Calculated properties

Ta<sub>3</sub>Nb<sub>2</sub>CrN<sub>6</sub> in #143 by DFT-PBEsol => volume 11 Å³ per atom
ordered Al<sub>0.5</sub>In<sub>0.5</sub>N in #115 by PET-OMat-S (machine-learned potential) => volume 13 Å³ per atom
Sc<sub>2</sub>InN<sub>3</sub> in #12 by DFT-PBEsol => volume 12 Å³ per atom
cubic Rb2GeF6 in Fm-3m by PBE+D3(BJ) => volume 18 Å³ per atom [experimental value: Rb2GeF6 (P63mc): volume 16.35 Å³/atom (diffraction)]
rhodium by LAK => volume 15 Å³ per atom [experimental value: volume 13.75 Å³/atom (diffraction)]
Si in Ia-3 by PET-OMAD-S (machine-learned potential) => volume 18 Å³ per atom [experimental value: volume 18.26 Å³/atom (diffraction)]
zinc-blende AlAs in F-43m by PBE+D3(BJ) => volume 23 Å³ per atom [experimental value: volume 22.67 Å³/atom (diffraction)]
ZnCdTe2 in P-4m2 by DFT-PBE => volume 32 Å³ per atom
Fe<sub>4</sub>Co in #166 by SevenNet-l3i5 (machine-learned potential) => volume 12 Å³ per atom
wurtzite cadmium telluride in #186 by DFT-PBE => volume 36 Å³ per atom [experimental value: CdTe (F-43m): volume 34.01 Å³/atom (diffraction)]
In4AlGa3O12 in R3 by MACE-MPA-0 (machine-learned potential) => volume 11 Å³ per atom
ordered Na<sub>0.5</sub>Li<sub>0.5</sub>AlSe<sub>2</sub> in #20 by PET-OMAD-S (machine-learned potential) => volume 25 Å³ per atom
3C-SiC in F-43m by DFT (LDA) => volume 10 Å³ per atom [experimental value: volume 10.35 Å³/atom (diffraction)]
Ge<sub>2</sub>Sn in #164 by PET-MAD-S 1.6 (machine-learned potential) => volume 27 Å³ per atom
3R-tungsten disulfide in #160 by rev-vdW-DF2 => volume 18 Å³ per atom [experimental value: volume 17.74 Å³/atom (diffraction)]
GaBAs2 in P-4m2 by MACE-MPA-0 (machine-learned potential) => volume 19 Å³ per atom
CaCu<sub>5</sub> in #191 by PET-OMAD-S (machine-learned potential) => volume 14 Å³ per atom
Lu<sub>3</sub>AlO<sub>6</sub> in #148 by DFT-r2SCAN => volume 12 Å³ per atom
HfSnSe<sub>2</sub>S<sub>2</sub> in #1 by DFT-PBEsol => volume 21 Å³ per atom
Ba2CaOsO6 in Fm-3m by DFT-PBE => volume 15 Å³ per atom [experimental value: volume 14.60 Å³/atom (diffraction)]
Sn3SiGe4 in P-43m by DFT-r2SCAN => volume 27 Å³ per atom
K<sub>4</sub>AgAuAs<sub>2</sub> in #12 by PET-MAD-S 1.6 (machine-learned potential) => volume 30 Å³ per atom
TiS2 in Pca21 by DFT-PBE => volume 18 Å³ per atom [experimental value: TiS2 (C2/m): volume 39.12 Å³/atom (diffraction)]
SrCaBrCl3 in R3m by rev-vdW-DF2 => volume 28 Å³ per atom
PbSn<sub>4</sub>Se<sub>5</sub> in #139 by MACE-MPA-0 (machine-learned potential) => volume 28 Å³ per atom
Ru<sub>2</sub>CuAg in #10 by DFT-PBE => volume 14 Å³ per atom
ordered K<sub>0.5</sub>Li<sub>0.5</sub>Ta<sub>0.5</sub>Nb<sub>0.5</sub>O<sub>3</sub> in #5 by DFT-PBEsol => volume 14 Å³ per atom
Pd<sub>5</sub>PtGa<sub>2</sub> in #139 by MACE-MPA-0 (machine-learned potential) => volume 15 Å³ per atom
HfWCN in P3m1 by DFT-PBEsol => volume 11 Å³ per atom
PtNiGeSi in Pmc21 by MACE-MPA-0 (machine-learned potential) => volume 14 Å³ per atom
ReWMoO<sub>9</sub> in #156 by PET-MAD-S 1.6 (machine-learned potential) => volume 13 Å³ per atom
In16Se5S7 in Pm by SevenNet-0 (machine-learned potential) (remark: doubtful: it relaxed to a cell whose proportions differ from the given one's by over 8%) => volume 28 Å³ per atom